Formula & Space group & Case & Method & Result & measured \\
\hline
ScLa2AlO6 & R3 & - & PBE & electron effective mass m* 1.05 m₀ & - \\
ZnCu$_{6}$ & R$\bar{3}$m, #166 & +3% biaxial strain parallel to (0001), zero out-of-plane strain & PET-OMat-S (machine-learned potential) & elastic strain energy 18.44 meV/atom; mean in-plane stress (negative in compression) 7.479 GPa & - \\
rocksalt zirconium mononitride & Fm$\bar{3}$m, #225 & - & LDA & DOS near E$_{F}$ (about ±0.2 eV) 0.320 states/eV per atom; average v$_{F}$ 10.51 10⁵ m/s; Voigt–Reuss–Hill shear modulus 169.3 GPa; Hill-averaged Young's modulus 423.7 GPa; single-crystal elastic constant C11 625.6 GPa; single-crystal elastic constant C12 113.5 GPa & shear modulus = 153 GPa (rock salt, average shear modulus), Young's modulus = 510 GPa (fcc), C11 = 471 GPa (rock salt), C12 = 88 GPa (295 K, neutron scattering) \\
MoTiN$_{2}$ & P3m1, #156 & -2% isotropic strain within the (0001) plane & PBE & ε$_{zz}$ (z normal to the (0001) plane) 1.001 % & - \\